First-principles data

Formula, Symmetry, Case, measured, Theory, Remark, Result
TiPt₂S₂Se₄, #156, keeping the ZrPt₂S₂Se₄ lattice, -, vdW-DF3-opt1, -, calculated energy gap 0.00 eV
W5Ta, P4/mmm, -, -, LDA, -, electronic density of states near the Fermi level (within about 0.2 eV) 0.417 states/eV per atom
MnS₂, #186, up-down-up-down spin configuration, -, MS-PBEl, -, net spin moment 0.00 μB/atom
La₂Pd, #166, -, -, PBEsol, -, atomic volume 30.0 Å³ per atom
ZnS, #156, -, "ZnS (sphalerite, F-43m): band gap 3.6 eV", HSE06, -, calculated energy gap 3.41 eV
Ruddlesden-Popper Ba₄Zr₃S₁₀, #139, -, -, r2SCAN+SOC, -, atomic volume 26.5 Å³ per atom
HfTiAg, I4mm, -, -, MACE-MPA-0 (machine-learned potential), without LO-TO splitting, highest Γ-point phonon frequency 238 cm-1
L10 NbIr, -, -, bulk modulus 301 GPa (CuAu type), PBEsol, -, bulk modulus 285 GPa
B4N2AsSb, P-4m2, -, -, WC, -, electronic density of states near the Fermi level (within about 0.2 eV) 0.133 states/eV per atom
Mg2AgAlTe4, I-42m, -, -, HSE06, -, calculated energy gap 2.63 eV
CuAu₂Sn₄, #166, -, -, optPBE-vdW, doubtful: it includes the strain energy of another functional's geometry, ΔEf -0.07 eV atom⁻¹
CsGeO₆Cl, #149, [11-20] axis strained uniaxially by +1.6%, -, PBEsol, -, atomic volume 14.7 Å³ per atom
ordered Cd₀.₂Hg₀.₆Zn₀.₂Te, #160, -, -, SOGGA11, -, atomic volume 37.1 Å³ per atom
CN, P-6m2, -, -, HSE06, doubtful: it includes the strain energy of another functional's geometry, relative energy E_rel (reference: Pnnm structure) 3259 meV per atom
CsDyO₂, #166, -, -, SevenNet-0 (machine-learned potential), without LO-TO splitting, highest Γ-point phonon frequency 447 cm-1
CuSiPS, #160, -, -, PBEsol, -, atomic volume 17.5 Å³ per atom
K₃Na₂AuO₂Te, #115, -, -, SevenNet-0 (machine-learned potential), -, bulk modulus 24 GPa
ordered Sn₀.₂Ge₀.₈S, #12, -, -, SevenNet-l3i5 (machine-learned potential), without LO-TO splitting, highest Γ-point phonon frequency 234 cm-1
Mg2TiSiN4, Pmn21, -, -, HSE06, -, longest Mg bond length in the first coordination shell 2.122 angstrom
UCo4B, P6/mmm, -, -, LDA, doubtful, electronic density of states near the Fermi level (within about 0.4 eV) 1.297 states/eV per atom; DOS spin polarization near EF -23.74 %; maximum site-projected spin moment 0.822 μ_B
Ti2Nb2Si3, R-3m, -, -, MACE-MPA-0 (machine-learned potential), without LO-TO splitting, highest Γ-point phonon frequency 353 cm-1
InNbS₃, #11, ε_biax = -1% in the (100) plane, -, HSE06+D3(BJ), -, electronic density of states near the Fermi level (within about 0.2 eV) 0.143 states/eV per atom
MgCl2, -, "sheet, +0.5% biaxial strain in its plane", -, HSE12s, -, E_vac − E_VBM 9.43 eV
LiFePb2O6, I4/m, -, -, PBEsol, -, electronic density of states near the Fermi level (within about 0.2 eV) 0.315 states/eV per atom; DOS spin polarization near EF -20.93 %; maximum site-projected spin moment 1.700 μ_B
Hf3Pt2NiSi3, Imm2, -, -, PBEsol, -, directional harmonic mean hole mass ⟨1/mh*⟩⁻¹ 0.741 mₑ
HfCoC₂, #129, -, -, r2SCAN, -, electronic density of states near the Fermi level (within about 0.2 eV) 0.421 states/eV per atom
Na₂MgCl₂Br₂, #65, -, -, vdW-DF2, -, bulk modulus 20 GPa
ordered In₀.₇₅Al₀.₂₅P₀.₃₇₅As₀.₆₂₅, #160, -, -, r2SCAN, -, ΔEf -0.43 eV atom⁻¹
LiUFe₄As₄, #65, -, -, TASK, doubtful, calculated energy gap 0.00 eV
RbAgCdS₂, #13, -, -, r2SCANh, -, calculated minimum direct band gap 3.000 eV
CaC₂, #139, ε_biax = +1.5% in the (001) plane, unstrained CaC2 (I4/mmm): highest zone-centre phonon 1858 cm⁻¹ (Raman), PBEsol, without LO-TO splitting, highest Γ-point phonon frequency 1863 cm-1
TiTa₂W₅, #6, -, -, r2SCAN+SOC, doubtful: it includes the strain energy of another functional's geometry, ΔEf -0.04 eV atom⁻¹